Simulation summary

Formula	Symmetry	System	Functional	Remark	Result	measured
CaBi2Te4	R-3m	-	phonons at Γ and the response to a field (r2SCAN+rVV10)	-	static dielectric constant used in AMSET 36.7; effective polar phonon energy 16 meV	-
Hg4ZnTe5	R3m	-	r2SCAN+rVV10	-	atomic volume 33 Å³/atom	-
rocksalt yttrium monoantimonide	Fm-3m	-	DFT-r2SCAN	-	density 5.85 g/cm3; signed distance to the hull of all other phases (positive above) -309 meV/atom; electronic DOS g(EF) 0.11 per eV per atom	density 5.97 g/cm³ (cubic)
gamma-Sr2GeSe4	-	-	r2SCAN+rVV10	-	atomic volume 29 Å³/atom	volume 28.70 Å³/atom (diffraction)
CaCo2O4	Pnma	-	Boltzmann equation in the hybrid HSE06	-	κC/(κP + κC) at 300 K (phonon BTE, HSE06) 2.00 %; ratio of κL along the most conductive direction to that along the least conductive at 300 K (Boltzmann transport, HSE06) 2.85; lowest directional lattice thermal conductivity at 300 K from the Boltzmann transport equation with HSE06 18.30 W m⁻¹ K⁻¹; mode-averaged relative phonon linewidth ⟨Γ/ω⟩ (HSE06 + BTE, 300 K) 0.60 %; orientationally averaged κph at T = 300 K from the BTE with HSE06 force constants 29.89 W m⁻¹ K⁻¹; average lattice thermal conductivity at 300 K for a grain size of 20 nm (HSE06) 9.63 W m⁻¹ K⁻¹	-
BiNiO(AsO4)	P-1	-	derived from displacements and Berry phases for the dielectric response (r2SCAN+U)	-	average polar-mode frequency ⟨ω⟩ 152 cm-1	-
Y2AlSi2	Immm	-	DFT-r2SCAN	-	root-mean-square Fermi speed ⟨v_F²⟩^(1/2) 5.20 10⁵ m/s	-
double perovskite lanthanum magnesium titanate	-	-	DFT-r2SCAN	-	largest principal value of the r2SCAN BTE lattice thermal conductivity tensor at 300 K 4.85 W m⁻¹ K⁻¹	-
Ir3Zn5	Cmmm	-	DFT-r2SCAN	-	density 13.84 g/cm3; signed distance to the hull of all other phases (positive above) 55 meV/atom; atomization energy per atom 3.82 eV/atom; electronic DOS g(EF) 0.20 per eV per atom	-
CrThN2	P4/mmm	-	DFT-r2SCAN	-	K0 188 GPa	-
In4AsP3	I-42m	temperature: 300	Boltzmann equation in the hybrid HSE06	-	orientationally averaged κph at T = 300 K from the BTE with HSE06 force constants 46.02 W m⁻¹ K⁻¹; lowest principal lattice thermal conductivity κ_lat at T = 300 K with the HSE06 hybrid functional 45.3 W m⁻¹ K⁻¹; ratio of κL along the most conductive direction to that along the least conductive at 300 K (Boltzmann transport, HSE06) 1.02; mode-averaged relative phonon linewidth ⟨Γ/ω⟩ (HSE06 + BTE, 300 K) 0.63 %; κC/(κP + κC) at 300 K (phonon BTE, HSE06) 0.28 %	-
Pd3Ag4	R-3m	-	DFT-r2SCAN	-	net magnetic moment μ 0.0 μB per atom	-
Mg3MnNi2	Fd-3m	-	DFT-r2SCAN	the magnetic order is undecided	net magnetic moment μ 0.6 μB per atom	-
ScRu2B3	Cmcm	-	DFT-r2SCAN	-	atomic volume 11 Å³/atom	-
BaCaCd4	P6/mmm	-	DFT-PBEsol	-	logarithmic average phonon frequency ω_log 6.7 meV; defect-free London length λL 71 nm; intrinsic coherence length ξ0 317 nm; superconducting gap variation over the Fermi surface 51 %; twice the first moment of the Eliashberg function α²F(ω) 51 meV²	-
CaHf4N6	Cmcm	-	Boltzmann equation in r2SCAN	-	off-diagonal share of the lattice thermal conductivity at 300 K from r2SCAN Boltzmann transport 2.81 %; ratio of largest to smallest principal lattice thermal conductivity at 300 K from the phonon Boltzmann equation at the r²SCAN level 3.37; lowest directional κL at 300 K (r2SCAN, phonon BTE) 6.86 W m⁻¹ K⁻¹; average relative linewidth ⟨Γ/ω⟩ at 300 K from the r2SCAN phonon Boltzmann equation 1.19 %; BTE-calculated mean phonon thermal conductivity κph at 300 K using the r²SCAN functional 13.41 W m⁻¹ K⁻¹; r²SCAN κl,avg at T = 300 K and grain size d = 20 nm 5.24 W m⁻¹ K⁻¹	-
Cu2HgSiTeS3	Cm	-	r2SCANh	-	calculated E_gap 1.1 eV	-
LaPd2O4	I41/a	-	DFT-r2SCAN	the magnetic order is undecided	largest atomic magnetic moment 0.13 μB; magnetization 0.06 T; absolute DOS spin polarization at EF 28 %; E(lowest non-FM order) − E(FM) 4 meV per magnetic atom	-
Cu2InGaS4	I-42m	-	r2SCANh	-	formation enthalpy -0.7 eV/atom	-
Ti2NbBi	P42/mmc	-	DFT (LDA)	-	formation enthalpy -0.1 eV/atom	-
Hf2V3Co	R-3m	-	r2SCAN with spin-orbit coupling	-	E_inv (r2SCAN, negative for inverted bands) -0.13 eV	-
CaZnOSe	P63mc	(10-10) surface	DFT-r2SCAN	-	valence band maximum below the vacuum level 5.2 eV	-
ZrGeO4 (zirconium orthogermanate)	I41/amd	-	DFT-HSE06	-	calculated Eg (direct) 6.24 eV	-
Mg3SeS2	P-3m1	-	DFT-HSE06	-	calculated Eg (direct) 3.93 eV	-